Simulation summary

- ScGaN2 in R-3m, at 5 GPa: HSE computed smallest direct gap 4.244 eV
- SrCF in C2/m: SOGGA11 computed energy gap 4.55 eV
- ordered IrAsTe0.25Se0.75 in R3, no. 146: optB88-vdW frequency of the lowest Γ-point optical mode (negative values denote imaginary frequencies) 107.7 cm-1
- In2AgSn2 in P-3m1, no. 164: PET-OMAD-S (machine-learned potential) incompressibility 46 GPa
- L21 CeAu2In: GGA-PBEsol computed energy gap 0.00 eV
- Na4BaAs2 in R-3m, no. 166: vdW-DF-cx me* 0.08 m_0
- NSe2O in P-1, no. 2: PBEsol+D3(BJ) computed smallest direct gap 1.399 eV
- BaSn3Te4 in Pm-3m, no. 221: M08-HX computed energy gap 3.01 eV
- TiRh2Al3 in P4/mmm: GGA-PBEsol incompressibility 166 GPa
- BSe in P-3m1, no. 164: LDA frequency of the lowest Γ-point optical mode (negative values denote imaginary frequencies) 127.5 cm-1
- FeTaF6 in Fm-3m, no. 225: r²SCAN (remark: doubtful: the run may have ended in a false, metastable or unconverged electronic or spin state; without LO-TO splitting) highest optical phonon frequency at Γ 541 cm-1
- WPd2 in Immm, no. 71: HSE polycrystalline transverse sound velocity 2.831 km s⁻¹, Debye temperature (elastic) 384.7 K
- BaCoSiO6 in P312, no. 149: SevenNet-l3i5 (machine-learned potential) (remark: not the ground state) frequency of the lowest Γ-point optical mode (negative values denote imaginary frequencies) 83.68 cm-1
- ordered GeS1.5Se0.5 in Pm, no. 6, +1% biaxial strain in the (100) plane: r²SCAN+rVV10 unit-cell parameter a 5.935 Å, unit-cell edge length b 3.497 Å, c-axis lattice parameter 6.042 Å, calculated density 4.243 g/cm3, average nearest-neighbour interatomic distance 2.436 Å, minimum first-shell coordination distance d_min of Ge 2.405 Å
- BaSiS3 in C2/m, no. 12: MACE-MPA-0 (machine-learned potential) (remark: without LO-TO splitting) highest optical phonon frequency at Γ 553 cm-1
- TiGa2Al3 in P-4m2, no. 115: HSE DOS near EF (about ±0.2 eV) 0.263 states/eV per atom
- Al4GaN3O3 in Pmm2, no. 25: MS0 mixing energy relative to Al5N3O3 and Ga5N3O3 in the Pmm2 structure -40.91 meV/atom
- Heusler MnCo2Ge, -3% biaxial strain in the (001) plane: GGA-PBEsol frequency of the lowest Γ-point optical mode (negative values denote imaginary frequencies) 219.6 cm-1
- Ca3BBiO3 in P63/mmc: r²SCAN E_form -2.55 eV atom⁻¹
- ordered Y2Se0.5S2.5 in P-1, no. 2: r²SCAN maximum phonon frequency at Γ (simulation cell) 308.8 cm-1, mixing energy relative to Y2Se3 and Y2S3 in the C2/c structure -4.067 meV/atom
- NiRh2 in I4/mmm, no. 139: PET-OMat-S (machine-learned potential) E_form 0.04 eV atom⁻¹
- Sr2OPo in P4/nmm: r²SCAN+D3(BJ) me* 0.34 m_0
- TiTaWPt in F-43m, no. 216: EAM (force field) (remark: without LO-TO splitting) highest optical phonon frequency at Γ 227 cm-1
- Sc3Hf2ZrNi6 in C2/m, no. 12: LDA DOS near EF (about ±0.4 eV) 0.890 states/eV per atom
- Ag2Rh3Zn in P4/mmm, no. 123: PET-OMat-S (machine-learned potential) E_form 0.14 eV atom⁻¹
- CsKRb2Mg4Sb4 in I4mm: PET-OMAD-S (machine-learned potential) average volume per atom 33.2 Å³/atom
- V2CuS4 in Imm2, no. 44, at 10 GPa: MACE-MPA-0 (machine-learned potential) frequency of the lowest Γ-point optical mode (negative values denote imaginary frequencies) -44.09 cm-1
- NbMn4Mg in F-43m, no. 216: MS-B86bl DOS near EF (about ±0.2 eV) 0.800 states/eV per atom, spin polarization near the Fermi level 47.38 %, maximum local spin moment 0.894 μB
- rutile SnO2, -3.6% biaxial strain in the (100) plane, other dimensions held: r²SCAN-L E(ε) − E(0) 49.48 meV/atom, direction-averaged in-plane stress σip (positive for tension) -17.98 GPa
- fluorite-type NiSi2, -1% biaxial strain in the (001) plane: r²SCAN+rVV10 DOS near EF (about ±0.2 eV) 0.270 states/eV per atom, mean magnitude of the group velocity on the Fermi surface 6.534 10⁵ m/s, directionally averaged bare plasma frequency 5.281 eV, ħω_p,ab 5.176 eV, ħω_p,c 5.486 eV, product of resistivity and electron mean free path, averaged over directions 14.08 10⁻¹⁶ Ω m²; vs experiment: unstrained NiSi2 (Fm-3m): plasma energy 4.6 eV
- PtNiAgAl3 in P4mm, no. 99: r²SCAN unit-cell parameter a 2.950 Å, c-axis lattice parameter 9.727 Å, calculated density 8.681 g/cm3, average nearest-neighbour interatomic distance 2.586 Å, average distance from Ag to its 14 nearest neighbors 2.923 Å
- Sr2Ca2Zn2P2BiSb in Cm, no. 8: r²SCAN+SOC average volume per atom 26.9 Å³/atom